DFT (PBEsol) gives Al1 C1 N1 Zr1 [#123] (-1.5% isotropic strain within the (001) plane) an atomic volume of 10.8 Å3/atom.
MACE-MPA-0 (machine-learned potential) predicts that Cu3 Mn5 [#139] (remark: not the ground state) has an atomic volume of 12.7 Å3/atom.
SevenNet-0 (machine-learned potential) predicts that Ce2 O8 Si1 Sn1 [#119] (-1% isotropic strain within the (110) plane) has an atomic volume of 14.2 Å3/atom.
GFN1-xTB (tight binding) gives Sn [#194] an atomic volume of 34.5 Å3/atom. Experimentally, Sn (I41/amd) has a volume of 27.06 Å³/atom (298 K, diffraction).
rev-vdW-DF2 gives Re1 Se4 Sn1 [#164] (under 1.5 GPa) an atomic volume of 22.4 Å3/atom.
DFT (PBE) gives As7 Mn12 Zr2 [#174] an atomic volume of 14.2 Å3/atom.
SevenNet-0 (machine-learned potential) predicts that Eu1 F1 N1 Sr1 [#160] has an atomic volume of 18.5 Å3/atom.
DFT (PBE) gives Li2Ni12As7 [P-6] an atomic volume of 13.3 Å3/atom.